Computed values

At the PBEsol level, the (11-20) face of MgBC in P-6m2 (thickness t = 7.1 Å) shows a density of states within about 0.2 eV of the Fermi level of 0.203 states/eV per atom. At the r2SCAN level, the (11-20) face of 3R-silver aluminum oxide (thickness t = 8.7 Å) shows a calculated band gap of 1.77 eV. Experiment gives bulk AgAlO2 (3-layer polytype, R-3m) a band gap of 3.2 eV (powder, diffuse reflectance). According to HSE06@PBE, the (11-20) face of CuPt-ordered In0.5Ga0.5P (thickness t = 8.0 Å) has an electron affinity of 3.74 eV. At the LDA level, a neutral vacancy on the Mg sublattice (next to 3 Ge and 9 Mg) in Mg5Ge in R32 (Mg-rich case, periodic cell with 24 atoms) (remark: doubtful) shows a defect formation energy of 0.41 eV. According to PBE, a neutral Li vacancy (site 2 of 3) in Li6SiWS8 in P-42m (32-atom cell) has a mean outward shift of the defect site's first shell of neighbours of -0.030 Å and a largest shift of a host atom of 0.069 Å. At the PBEsol level, the (001) face of B20 manganese silicide in P2_13 (thickness t = 8.9 Å) shows a density of states within about 0.2 eV of the Fermi level of 0.564 states/eV per atom, a spin polarisation near the Fermi level of -36.30 % and a largest spin moment on one atom of 2.568 μB. According to PBE, Ba3Pb2Ge7 in C2/m has an energy of formation of -0.25 eV/atom. At the HSEsol level, a (100) film of ZnO (about 11 Å thick) shows a calculated smallest direct gap of 2.583 eV. According to r2SCAN, substitutional Zr in body-centered cubic metallic lithium (1 out of 54) has a density of states within about 0.4 eV of the Fermi level of 0.501 states/eV per atom. At the HSE06@PBE level, Al2O3 (aluminium oxide) in R-3 shows a calculated smallest direct gap of 7.762 eV. As measured, Al2O3 (α, R-3c) has a band gap of 8.8 eV (direct). According to PET-OMAD-S (machine-learned potential), ordered Cd0.75Hg0.25Te in P-43m has a highest zone-centre vibration of the computed cell of 147.4 cm⁻¹ and an energy of mixing from HgTe and CdTe in the F-43m structure of 2.424 meV/atom. According to PBE, the (11-20) face of In2GaSb3 in P3m1 (thickness t = 6.8 Å) has an electron affinity of 4.31 eV. At the PBE+D3(BJ) level, LiBiCl2Br2 in Cmmm shows a lattice constant a of 8.548 Å, a lattice constant b of 9.870 Å, a lattice constant c of 4.025 Å, a density of 4.368 g/cm³, a mean distance to the nearest neighbour of 2.685 Å and a mean spacing of the layers of 4.935 Å. According to LDA, the neutral H interstitial in FeB-type titanium monosilicide (simulation box of 32 atoms) has a density of states within about 0.4 eV of the Fermi level of 0.412 states/eV per atom. At the PBEsol level, the (110) face of NiAg in Pm-3m (thickness t = 17.0 Å) shows a density of states within about 0.2 eV of the Fermi level of 1.331 states/eV per atom, a spin polarisation near the Fermi level of -63.76 % and a largest spin moment on one atom of 0.467 μB. At the SevenNet-l3i5 (machine-learned potential) level, Zn6Al3GaO12 in Pm shows a bulk modulus of 164 GPa. At the r2SCAN level, a (10-10) thin film of InN (indium(III) nitride) (thickness of about 12 Å, with substitution of the outermost In by Ga) shows an electron affinity of 5.04 eV. According to PBEsol, the (11-20) face of B3N2P in P3m1 (thickness t = 8.3 Å) has a surface energy of 0.59 J/m2. According to LDA, the (001) face of B1 scandium mononitride (thickness t = 18.0 Å) (remark: doubtful: it includes the strain energy of another functional's geometry) has a surface energy of 1.52 J/m2. According to SevenNet-0 (machine-learned potential), the (11-20) face of rhombohedral caesium germanium bromide (thickness t = 12.0 Å) has a surface energy of 0.03 J/m2. At the Stillinger-Weber (force field) level, Hg3Zn2SeTe4 in Cm (remark: without LO-TO splitting) shows a top optical phonon of 292 cm-1. At the PW91 level, Hf2TaNbV8 in R3m shows an energy of mixing from HfTaV4 and HfNbV4 in the R-3m structure of 0.418 meV/atom. At the PBEsol level, the (11-20) surface of α-MoB2 in P6/mmm (7.6 Å film) shows a surface energy of 2.61 J/m2. According to PBEsol, a substitutional N impurity at the O site (next to 2 Ge and 1 Sn) in ordered Ge0.5Sn0.5O2 in Cmmm (1 out of 16) has a net spin moment of the cell of 1 μB.